{"compound": "AgIr3Ru2", "space_group": "P4/mmm", "method": "MACE-MPA-0 (machine-learned potential)", "formation energy [eV per atom]": 0.10}
{"compound": "In2ScYN4", "space_group": "R-3m", "system": "+1.6% strain along the [0001] axis, no transverse cell relaxation", "method": "LDA", "calculated electronic band gap [eV]": 1.79}
{"compound": "germanium oxide", "space_group": "Pna21", "system": "ε_[100] = +1%, uniaxial", "method": "ωB97X", "calculated electronic band gap [eV]": 10.65, "experimental value": "unstrained GeO2 (amorphous): optical gap = 5.6 eV (absorption edge, fused glass)"}
{"compound": "Nb2Ru", "space_group": "Fmmm", "method": "SG4", "V/N [Å³ per atom]": 16.2}
{"compound": "AgCuZr6", "space_group": "Pm-3", "method": "PBEsol", "K0 [GPa]": 110}
{"compound": "SnSrC", "space_group": "P4/nmm", "method": "TM", "formation energy [eV per atom]": 0.24}
{"compound": "InPt2Ti2Sb", "space_group": "I-42d", "method": "r²SCAN", "frequency of the lowest Γ-point optical mode (negative values denote imaginary frequencies) [cm-1]": 84.72, "average κL at 300 K [W m-1 K-1]": 13.50, "in-plane (⊥ c) lattice thermal conductivity at 300 K [W m-1 K-1]": 13.74, "c-axis lattice thermal conductivity at 300 K [W m-1 K-1]": 13.01, "directionally averaged lattice thermal conductivity at 300 K without isotope scattering [W m-1 K-1]": 13.66}
{"compound": "HfZn3", "space_group": "Pm-3m", "method": "PBEsol", "N(E) within ~0.2 eV of EF [states/eV per atom]": 0.607, "avg. Fermi velocity vF [10⁵ m/s]": 4.764, "GH [GPa]": 48.78, "E_Hill [GPa]": 128.1, "single-crystal elastic constant C11 [GPa]": 144.1, "single-crystal elastic constant C12 [GPa]": 99.03}
{"compound": "TaTi2YO8", "space_group": "I-4m2", "method": "r²SCAN", "formation energy [eV per atom]": -3.28}
{"compound": "ordered Sn1.5Si1.5Pb", "space_group": "Amm2", "method": "HSE06", "V/N [Å³ per atom]": 30.2}
{"compound": "monoclinic aluminum orthoniobate", "space_group": "C2/m", "system": "(001) plane strained biaxially by +2%", "method": "HSE06+BSE", "Eb (lowest direct exciton) [eV]": 1.188, "energy of the lowest optically active exciton [eV]": 4.355, "refractive index n at 589 nm with electron-hole interaction": 2.096}
{"compound": "LiYBr4", "space_group": "C2/m", "method": "GAM", "remark": "doubtful", "hole conductivity effective mass (directional harmonic mean) [m_0]": 2.020}
{"compound": "RuLaSr", "space_group": "Cmcm", "method": "MACE-MPA-0 (machine-learned potential)", "remark": "without LO-TO splitting", "highest Γ-point phonon frequency [cm-1]": 113}
{"compound": "Ag3VSSe3", "space_group": "R3m", "method": "PBEsol", "remark": "doubtful", "electron effective mass [m_0]": 3.76}
{"compound": "MoNiAl2", "space_group": "Fm-3m", "system": "+2% biaxial strain in the (001) plane", "method": "HSE03", "N(E) within ~0.2 eV of EF [states/eV per atom]": 0.721, "avg. Fermi velocity vF [10⁵ m/s]": 4.631, "mean in-plane stress (negative in compression) [GPa]": 5.158}
{"compound": "Mo5V", "space_group": "Cmmm", "method": "HSE06", "remark": "doubtful: it includes the strain energy of another functional's geometry", "formation energy [eV per atom]": -0.08}
{"compound": "thallium indium telluride", "space_group": "I-4m2", "method": "evGW0@r²SCAN", "calculated electronic band gap [eV]": 1.05, "experimental value": "TlInTe2 (I4/mcm): band gap = 0.86 eV (indirect)"}
{"compound": "LiAuAl2S4", "space_group": "I-4", "method": "PBEsol", "electron effective mass [m_0]": 0.24}
{"compound": "IrKS2", "space_group": "P-3m1", "method": "PBEsol", "electron effective mass [m_0]": 0.43}
{"compound": "MnIn2S2Se2", "space_group": "P1", "method": "HSE06", "V/N [Å³ per atom]": 27.2}
{"compound": "CaSrNI", "space_group": "P63mc", "method": "r²SCAN+D4", "calculated electronic band gap [eV]": 2.54}
{"compound": "TiBaAs2", "space_group": "P63/mmc", "system": "cell parameters taken from BaHfAs2", "method": "PBEsol", "remark": "without LO-TO splitting", "highest Γ-point phonon frequency [cm-1]": 229}
{"compound": "LiC", "space_group": "Immm", "method": "MS1", "V/N [Å³ per atom]": 11.5, "experimental value": "volume = 11.99 Å³/atom (diffraction)"}
{"compound": "CuAl2Co", "space_group": "P4/mmm", "method": "r²SCAN+rVV10", "total magnetic moment per atom [μB per atom]": 0.17}